We ran PET-MAD-S 1.6 (machine-learned potential) on Ba2Cd2Au4ZnAg (C222) (remark: without LO-TO splitting) and found that its highest zone-center phonon frequency is 138 cm-1.
We ran PBEsol on Cu2HgSnSTe3 (Cm) (remark: without LO-TO splitting) and found that its highest zone-center phonon frequency is 288 cm-1.
We ran r2SCAN on K2GaScO4 (P2/m) (remark: without LO-TO splitting) and found that its highest zone-center phonon frequency is 569 cm-1.
We ran PET-OMat-S (machine-learned potential) on MoRuIrO6 (P3m1) (+1% biaxial strain in the (0001) plane) (remark: without LO-TO splitting) and found that its highest zone-center phonon frequency is 595 cm-1.
When Lu3HfPd4 (Cm) is calculated with PBEsol (remark: without LO-TO splitting), the highest zone-center phonon frequency is 166 cm-1.
When Be3MgSeTe3 (R3m) (under uniaxial strain of -1.6% in the [0001] direction) is calculated with r2SCAN (remark: without LO-TO splitting), the highest zone-center phonon frequency is 543 cm-1.
When SbF3 (Ama2) (at 2 GPa) is calculated with rVV10 (remark: doubtful: it relaxed to a cell whose proportions differ from the given one's by over 8%; without LO-TO splitting), the highest zone-center phonon frequency is 510 cm-1.
When SrCa2As2 (P-3m1) is calculated with r²SCAN+D3(BJ)-ATM (remark: without LO-TO splitting), the highest zone-center phonon frequency is 223 cm-1.
We ran HSE06 on BaAu2PbTe4 (I222) (using the BaAu2GeTe4 cell parameters) (remark: without LO-TO splitting) and found that its highest zone-center phonon frequency is 187 cm-1.
We ran PBEsol on LiTiTe2 (P-3m1) (using the LiScTe2 cell parameters) (remark: without LO-TO splitting) and found that its highest zone-center phonon frequency is 257 cm-1.
We ran PBEsol on CoGeSTe (Cm) (using the SnGeSTe cell parameters) (remark: without LO-TO splitting) and found that its highest zone-center phonon frequency is 286 cm-1.
When SrCaY2Au4Zn4 (C2/m) (-2.4% biaxial strain in the (001) plane) is calculated with r2SCAN (remark: without LO-TO splitting), the highest zone-center phonon frequency is 195 cm-1.
When Ba3SrNb2O9 (P-3m1) (-4.5% biaxial strain in the (10-10) plane, other dimensions held) is calculated with HSE06 (remark: without LO-TO splitting), the highest zone-center phonon frequency is 915 cm-1.
When Ba3LaN4 (I4/mmm) is calculated with PBEsol (remark: without LO-TO splitting), the highest zone-center phonon frequency is 398 cm-1.
When Co2Si (P-62m) is calculated with PBEsol (remark: without LO-TO splitting), the highest zone-center phonon frequency is 516 cm-1.
We ran HSE06 on Hg2GeTe4 (I-4) (+2.25% shear strain between [001] and [100]) (remark: without LO-TO splitting) and found that its highest zone-center phonon frequency is 238 cm-1.
When Cs2HgS2 (I4/mmm) is calculated with r2SCAN (remark: without LO-TO splitting), the highest zone-center phonon frequency is 373 cm-1.
When Mg7In (Fm-3m) is calculated with LDA (remark: without LO-TO splitting), the highest zone-center phonon frequency is 267 cm-1.
We ran PBEsol on Zr2CO (P4mm) (remark: without LO-TO splitting) and found that its highest zone-center phonon frequency is 568 cm-1.
We ran PET-MAD-S 1.6 (machine-learned potential) on ScTi2Si2 (P4/mbm) (remark: without LO-TO splitting) and found that its highest zone-center phonon frequency is 407 cm-1.
We ran PBEsol on GaAl2BN4 (I-42m) (-2% (001) biaxial strain) (remark: without LO-TO splitting) and found that its highest zone-center phonon frequency is 829 cm-1.
When RhPSe (P213) is calculated with PBEsol (remark: without LO-TO splitting), the highest zone-center phonon frequency is 391 cm-1.
We ran PBEsol on cubic perovskite BaZrO3 (remark: without LO-TO splitting) and found that its highest zone-center phonon frequency is 502 cm-1. As measured, it has a highest zone-centre phonon of 516 cm⁻¹ (cubic perovskite, single crystal, infrared reflectivity with Kramers-Kronig analysis).
When SnSi3 (R3m) is calculated with PET-OMAD-S (machine-learned potential) (remark: without LO-TO splitting), the highest zone-center phonon frequency is 468 cm-1.